Compound, Space group, System, Method, Remark, Calculated minimum direct band gap [eV], experimental value
W4S5Se3, Pm, Pm atomic arrangement with 35% mixed pairs, r2SCAN0, -, 2.493, -
Ge2SiN4, R3m, +4.5% biaxial strain in the (11-20) plane, PBE0@PBE, -, 3.198, -
Sn2AlTaO6, P4/mmm, -, TPSS, -, 1.129, -
NaCl-type thallium iodide, -, +1% (001) biaxial strain, PBE, -, 2.258, unstrained TlI (Cmcm): band gap 2.8 eV
GeSi3O8, Immm, +3% (010) biaxial strain, HSE06@PBE, -, 4.907, -
In5AlP4As2, P3m1, -, r2SCAN, -, 0.915, -
TaNSe, C2/m, -, HSE06@PBE, -, 1.641, -
Sr2PbTiO6, P4/mmm, -, HSE06, -, 2.421, -
AlB7N8, Imm2, -, GFN1-xTB (tight binding), doubtful: it relaxed to a cell whose proportions differ from the given one's by over 8%, 0.992, -
InSe, -, sheet, PBEsol, -, 2.009, -
Li2TeO3, C2/c, -1.2% biaxial strain in the (001) plane, HSE06@PBE, -, 4.802, -
bromellite (beryllium oxide), -, +1.2% (0001) biaxial strain, GW (G0W0 from PBE), -, 9.873, "unstrained BeO (wurtzite, P63mc): band gap 10.6 eV"
Al3GaAs4, P-43m, -, revPBE+D3(BJ), -, 1.425, "Ga0.25Al0.75As (alloy, F-43m): smallest direct gap 2.42 eV (300 K, Schottky barrier photoresponse)"
γ-GeTe, Pnma, -, optB88-vdW, -, 0.642, -
GaB3N2P2, Pmm2, at 2 GPa, HSE06, -, 1.957, -
HfZrSe4, -, sheet, HSE06@PBE, -, 1.234, -